Calculations on GaS (R-3m, no. 166) with r2SCAN yield a volume per atom of 23 Å³/atom. Experiment gives GaS (P63/mmc) a volume of 21.57 Å³/atom (diffraction).
Calculations on LaBiBr$_{6}$ (P-6, no. 174) with r2SCAN yield a net magnetic moment μ of 0.0 μB/atom.
Calculations on GaGe$_{2}$P (I-42d, no. 122) (carriers: electrons) with HSE06 yield a HSE06 electron effective mass along the lightest direction of 0.18 m_0, a HSE06 electron effective mass along the heaviest direction of 0.24 m_0, an assured electron density-of-states effective mass (HSE06) of 0.49 m_0, an n-type Fermi surface complexity factor N$_{v}$*K* from HSE06 of 3.6, an assured electron complexity factor (HSE06) of 3.6 and a min[E$_{CB2}$(k) − E$_{CB1}$(k)] for k near the CBM (HSE06) of 0.01 eV.
With phonons alone in PBEsol, with the spins held in order, at 300 K, we obtain for MnBi (P63/mmc) (remark: relaxed again to a c axis 7% shorter than its try's) a ρ$_{ph}$(300 K) of 36.70 uOhm cm and a phonon-limited electron mean free path at room temperature of 4.3 nm. Experiment gives MnBi (low-temperature phase, NiAs type, P63/mmc) a resistivity of 55 μΩ cm (single crystal, 298 K).
Calculations on zinc blende GaN (temperature: 300) with Boltzmann equation in r²SCAN yield an average lattice thermal conductivity at room temperature from the Boltzmann transport equation with r2SCAN of 224.03 W/mK, a r2SCAN phonon thermal conductivity κ$_{ph}$ in the direction of poorest heat conduction at room temperature of 224 W/mK, a ratio of κ$_{L}$ in the most conductive direction to that in the least conductive at room temperature (Boltzmann transport, r²SCAN) of 1.00, a mean relative spectral width of the phonon modes at room temperature from Boltzmann transport theory at the r²SCAN level of 0.16 % and a fractional contribution of intermode tunnelling to κ$_{ph}$ at room temperature from the phonon Boltzmann equation in r2SCAN of 0.55 %. In the lab, GaN (P63mc) shows a thermal conductivity of 230 W/(m K) (295 K).
With r2SCAN, we obtain for orthorhombic BeSiN2 (Pna21) a lattice thermal conductivity along the a axis at room temperature from the Boltzmann transport equation with r2SCAN of 150.31 W/mK, a lattice thermal conductivity along the b axis at room temperature (BTE, r2SCAN) of 144.57 W/mK, a κ$_{L}$,c(300 K) from DFT (r2SCAN) + phonon BTE of 152.57 W/mK, a phonon MFP at 50% of cumulative κ$_{L}$ at room temperature from the Boltzmann transport equation with r2SCAN of 205.0 nm, a Tr(κ$_{L}$)/3 of the isotopically pure material at room temperature (BTE, r2SCAN functional) of 154.75 W/mK and a r2SCAN BTE 4ph share of heat-carrying phonon scattering at room temperature of 1.8 %.
With Boltzmann transport at a constant relaxation time (r²SCAN's bands fitted to HSE06's, with spin-orbit coupling), we obtain for WSi (P-6m2, no. 187) a Seebeck coefficient α (no doping, 600 K) of 13 μV/K, a conductivity effective mass at an electron concentration of 10²⁰ cm⁻³ and 600 K of 0.77 m_0, an n-type Seebeck coefficient S (CRTA, n = 10²⁰ cm⁻³, T = 600 K) of 13 μV/K, a hole m*$_{cond}$ at p = 10²⁰ cm⁻³ and 600 K of 0.38 m_0, a S (p-type, 10²⁰ cm⁻³, 600 K, constant τ) of 13 μV/K and an n-type N$_{v}$*K* at 600 K and a carrier density of 10²⁰ cm⁻³ of 2.3.
Calculations on K$_{2}$Sn$_{2}$S$_{3}$ (I2$_{1}$3, no. 199) with r²SCAN+rVV10 yield a shear modulus of elasticity of 4 GPa and a tensile modulus of 11 GPa.
With r²SCAN+rVV10, we obtain for the Bi$_{4}$PdTe$_{3}$ (10-17) surface (R3m, no. 160) a surface energy σ of 0.5 J/m^2.
Calculations on SrNi7Al6O18 (P-1) with r²SCAN+U yield a volume per atom of 10 Å³/atom.
Calculations on Na14Cu7Ti5Sn2O28 (P-1) with r²SCAN+U yield a density of 4.63 g/cm^3 and a ΔE vs. competing phases of 33 meV/atom.
Calculations on Lu$_{2}$IBr$_{5}$ (Fdd2, no. 43) (temperature: 300) with HSE06 yield a lattice thermal conductivity along the c axis at room temperature (BTE, HSE06) of 0.32 W/mK.